Simulation summary

At the PET-MAD-S 1.6 (machine-learned potential) level, Sr2LiAgP2 (Pmm2) shows a Hill shear modulus of 32.04 GPa, a Young's modulus E in the Hill approximation of 79.46 GPa, a νH of 0.240, a longitudinal wave velocity of the polycrystalline aggregate of 4.707 km/s, a polycrystalline transverse sound velocity of 2.753 km/s and a ΘD (elastic) of 319.4 K. Experiment gives unstrained CuCl (F-43m) a shear modulus of 8.9 GPa, a Young's modulus of 24.8 GPa, a C11 of 45.4 GPa (single crystal, 300 K) and a C12 of 36.3 GPa (single crystal, 300 K). Experiment gives unstrained CuCl (cubic, F-43m) a C44 of 13.6 GPa (single crystal, 298 K). According to r²SCAN, CuCl (F-43m) (on the lattice of CuBr) has a Hill shear modulus of 13.33 GPa, a Young's modulus E in the Hill approximation of 33.98 GPa, a c11 of 35.34 GPa, a c12 of 20.02 GPa and a c44 of 19.31 GPa. At the PET-OMat-S (machine-learned potential) level, Pd3MnHf4 (P4/mmm) shows a Hill shear modulus of 33.13 GPa, a Young's modulus E in the Hill approximation of 92.43 GPa, a c11 of 178.5 GPa, a c12 of 115.6 GPa, a c13 of 139.2 GPa and a c33 of 179.2 GPa. According to GGA-PBEsol, Cr2V5Zr (I4/mmm) (remark: doubtful) has a Hill shear modulus of 18.68 GPa and a νH of 0.451. According to PET-OMat-S (machine-learned potential), InZrSc2 (P4/mmm) has a Hill shear modulus of 37.85 GPa, a Young's modulus E in the Hill approximation of 95.48 GPa, a c11 of 110.7 GPa, a c12 of 31.09 GPa, a c13 of 57.76 GPa and a c33 of 84.96 GPa. According to PET-OMat-S (machine-learned potential), ordered In0.2Al0.8Sb (Imm2) has a Hill shear modulus of 25.32 GPa, a Young's modulus E in the Hill approximation of 63.99 GPa, a νH of 0.264, a Vickers hardness predicted by an empirical model of 3.823 GPa, a longitudinal wave velocity of the polycrystalline aggregate of 4.234 km/s and a polycrystalline transverse sound velocity of 2.398 km/s. According to SevenNet-l3i5+D3(BJ) (machine-learned potential), AlGa2InSb4 (Ama2) has a Hill shear modulus of 15.68 GPa, a Young's modulus E in the Hill approximation of 41.79 GPa, a maximum zone-centre phonon frequency ω_max of the modelled cell of 289.9 cm^-1, a total energy with respect to the I-4-ordered phase of 8.718 meV atom⁻¹, a νH of 0.333 and a Vickers hardness predicted by an empirical model of 2.368 GPa. According to PET-OMat-S (machine-learned potential), PdRu3Hf8 (P4/mmm) has a Hill shear modulus of 60.64 GPa, a Young's modulus E in the Hill approximation of 159.5 GPa, a c11 of 263.2 GPa, a c12 of 83.05 GPa, a c13 of 105.4 GPa and a c33 of 190.6 GPa. According to MACE-MPA-0 (machine-learned potential), PtV7 (I4/mmm) has a Hill shear modulus of 62.54 GPa, a Young's modulus E in the Hill approximation of 170.8 GPa, a c11 of 290.7 GPa, a c12 of 181.2 GPa, a c13 of 168.8 GPa and a c33 of 292.6 GPa. According to MACE-MPA-0 (machine-learned potential), AuAgMg2Se4 (Cmmm) has a Hill shear modulus of 15.02 GPa, a Young's modulus E in the Hill approximation of 41.04 GPa, a νH of 0.366, a longitudinal wave velocity of the polycrystalline aggregate of 3.528 km/s, a polycrystalline transverse sound velocity of 1.621 km/s and a ΘD (elastic) of 187.7 K. According to SevenNet-0 (machine-learned potential), Zr2Y2S7 (Fd-3m) has a Hill shear modulus of 24.90 GPa, a Young's modulus E in the Hill approximation of 67.48 GPa, a c11 of 127.9 GPa, a c12 of 52.52 GPa, a c44 of 18.75 GPa and a νH of 0.355. According to SevenNet-0 (machine-learned potential), ordered Ba0.5Sr0.5Si2 (P2/m) has a Hill shear modulus of 12.67 GPa, a Young's modulus E in the Hill approximation of 35.06 GPa, a νH of 0.384, a longitudinal wave velocity of the polycrystalline aggregate of 4.205 km/s, a polycrystalline transverse sound velocity of 1.827 km/s and a ΘD (elastic) of 211.3 K. According to GGA-PBEsol, ZrCaSeO6 (P312) has a Hill shear modulus of 48.02 GPa, a Young's modulus E in the Hill approximation of 125.0 GPa, a c11 of 237.9 GPa, a c12 of 126.0 GPa and a c13 of 53.24 GPa. According to PET-MAD-S 1.6 (machine-learned potential), AgRaSF (P4/nmm) has a Hill shear modulus of 18.25 GPa, a Young's modulus E in the Hill approximation of 48.79 GPa, a c11 of 87.00 GPa, a c12 of 27.73 GPa, a c13 of 39.63 GPa and a c33 of 61.50 GPa. According to SevenNet-l3i5 (machine-learned potential), Cd4BeSe3Te2 (Imm2) has a Hill shear modulus of 14.77 GPa, a Young's modulus E in the Hill approximation of 39.75 GPa, a νH of 0.345, a longitudinal wave velocity of the polycrystalline aggregate of 3.422 km/s, a polycrystalline transverse sound velocity of 1.664 km/s and a ΘD (elastic) of 179.9 K. According to SevenNet-l3i5 (machine-learned potential), Ga5N3P2 (R3m) has a Hill shear modulus of 43.33 GPa, a Young's modulus E in the Hill approximation of 113.7 GPa, a c11 of 140.7 GPa, a c12 of 59.34 GPa, a c13 of 75.12 GPa and a c33 of 236.9 GPa.